C10H9BrRu (P21/m): theory against experiment

Volume: calculated: r²SCAN+rVV10 10.14 Å³/atom | experiment: 10.49 Å³/atom (100 K, diffraction)